First-principles data

Task: estimate the GGA-PBEsol result for VHf (Pm3̄m) (remark: not the ground state).
Answer: elastic stiffness constant C12 91.72 GPa, elastic stiffness constant C44 29.39 GPa, largest on-site spin moment 1.359 μB, Poisson's ratio (Hill) 0.389, polycrystalline longitudinal elastic wave velocity vl 3.554 km/s and isotropic aggregate VS 1.517 km/s

Q: What does MACE-MPA-0 (machine-learned potential) give for Sc₂PbZrO₆ (R32)?
A: The lowest Γ-point phonon frequency excluding acoustic modes (imaginary reported as negative) is -253.8 cm^-1.

Task: estimate the GGA-PBE result for Pb₂ZrRuO₆ (R3m).
Answer: crystallographic density Dx 8.520 g/cm³, avg. NN distance rNN 2.126 angstrom, a 5.764 angstrom, c-axis lattice parameter 14.28 angstrom and mean distance between the ruthenium site and the 6 closest atoms 1.996 angstrom

Task: estimate the GGA-PBEsol result for InHF₂ (P4/mmm).
Answer: mean atomic volume 16.4 Å³ per atom

Task: estimate the rev-vdW-DF2 result for Na₂ClI (Amm2).
Answer: effective mass of electrons 0.35 m_0

Task: estimate the AM05 result for WC (P63mc) (+2% biaxial strain in the (0001) plane, other dimensions held).
Answer: electronic density of states near the Fermi level (within about 0.2 eV) 0.477 states/eV per atom

Q: What does GGA-PBEsol give for InAl₃O₆ (R3̄)?
A: The ΔHf is -2.72 eV per atom.

Q: What does GGA-PBE give for BaPbTi₂O₆ (Amm2) (remark: doubtful)?
A: The hole eff. mass (directional harmonic avg.) is 1.528 m_0.

Task: estimate the r²SCAN result for Sr₂NiTeO₆ (I4/m) (uniaxial strain ∥ [001]: +1%) (remark: not the ground state).
Answer: largest on-site spin moment 1.667 μB

Q: What does PBE+D3(BJ) give for Cu₂CdSnO₄ (C2/m) (under biaxial strain of +2% in the (001) plane)?
A: The energy difference ΔE with respect to the unstrained lattice is 7.206 meV/atom and the avg. in-plane stress (+ = tension) is 3.957 GPa.

Task: estimate the DFT-LDA result for CsBr (Fm3̄m) (with the lattice vectors of CsCl).
Answer: static dielectric constant ε0 4.7
As measured, unstrained CsBr (CsCl type, Pm-3m) has a static permittivity of 6.66.

Task: estimate the PBE+D3(BJ) result for SnCuO₂ (P4mm) (remark: doubtful).
Answer: mean atomic volume 15.6 Å³ per atom

Q: What does r²SCAN give for ScTaO₄ (Cmc2₁) (uniaxial strain ∥ [010]: -1.5%)?
A: The a is 3.753 angstrom, the unit-cell parameter b is 15.41 angstrom, the c-axis lattice parameter is 5.231 angstrom, the crystallographic density Dx is 6.366 g/cm³, the avg. NN distance rNN is 1.959 angstrom and the shortest Sc–X distance (X in the first shell) is 2.081 angstrom.

Q: What does GGA-PBE give for PrNiGe₃ (Cmmm)?
A: The ΔHf is -0.59 eV per atom.

Task: estimate the GGA-PBEsol result for TiMoN (I41md) (-2.4% uniaxial strain along [100]).
Answer: c-axis lattice parameter 8.235 angstrom, crystallographic density Dx 7.385 g/cm³, avg. NN distance rNN 2.040 angstrom, shortest N–X distance (X in the first shell) 2.016 angstrom, d_max from N to its first coordination shell 2.109 angstrom and average transverse strain 1.246 %

Task: estimate the MACE-MPA-0 (machine-learned potential) result for pyrochlore Lu₂Ge₂O₇ (Fd3̄m).
Answer: mean atomic volume 11.0 Å³ per atom
Experiment gives Lu2Ge2O7 (P41212) a volume of 12.43 Å³/atom (diffraction).

Task: estimate the GGA-PBEsol result for Rb2MnTe2 (Ibam) (-2.25% biaxial strain in the (001) plane).
Answer: net magnetization 1.00 μB per atom

Q: What does r²SCAN give for Pb3C2Ge (I-4m2)?
A: The mean atomic volume is 21.4 Å³ per atom.

Q: What does GGA-PBEsol give for Ta₂O₅ (Pmmn)?
A: The static dielectric constant ε0 is 101.7.
As measured, Ta2O5 (β) has a static permittivity of 24 (292 K, at 1 kHz).

Task: estimate the rigid-ion Morse (force field) result for MgCo₃O₄ (Amm2) (remark: not the ground state).
Answer: bulk modulus B0 107 GPa

Task: estimate the HSE06@PBE result for MgSnS2 (P4mm).
Answer: calculated direct band gap 1.806 eV

Q: What does rVV10 give for fluorite-type NiSi₂?
A: The electronic density of states near the Fermi level (within about 0.2 eV) is 0.308 states/eV per atom and the average vF is 7.099 10⁵ m/s.

Q: What does PET-OMAD-S (machine-learned potential) give for AlNbO₄ (P4̄m2) (at 5 GPa)?
A: The mean atomic volume is 9.5 Å³ per atom.

Q: What does GGA-PBEsol give for In6GaP5As2 (I4mm) (+2.4% biaxial strain in the (001) plane, other dimensions held) (remark: doubtful: the average over energy may be far from the value at the Fermi level itself, and can even change the other way)?
A: The electronic density of states near the Fermi level (within about 0.4 eV) is 0.468 states/eV per atom.